{"formula": "Cs₂Li₂TiS₄", "sg": "C222", "xc": "r2SCANh", "theoretical energy gap [eV]": 3.4}
{"formula": "Ba2PBr", "sg": "Fd-3m", "xc": "DD-RSH-CAM with spin-orbit coupling", "theoretical energy gap [eV]": 2.2}
{"formula": "CrOs₄", "sg": "P6₃/mmc", "xc": "DFT (r2SCAN)", "theoretical energy gap [eV]": 0.0}
{"formula": "La₄BiO₄I", "sg": "Cmmm", "xc": "r2SCAN+rVV10", "theoretical energy gap [eV]": 1.8}
{"formula": "Cu2ZnB2S5", "sg": "P1", "xc": "hybrid DFT (HSE06)", "theoretical energy gap [eV]": 2.8}
{"formula": "PbBiO2I", "sg": "C2/m", "xc": "hybrid DFT (HSE06)", "theoretical energy gap [eV]": 3.0, "measured": "PbBiO2I (alloy, I4/mmm): band gap = 2.34 eV (optical absorption)"}
{"formula": "Bi2Te3-type In₂Te₃", "sg": "R3̄m", "xc": "r2SCAN+rVV10", "theoretical energy gap [eV]": 0.0, "measured": "In2Te3 (sphalerite, F-43m): band gap = 1.04 eV"}
{"formula": "K8Sb3", "sg": "P-3m1", "xc": "DFT (r2SCAN)", "theoretical energy gap [eV]": 0.0}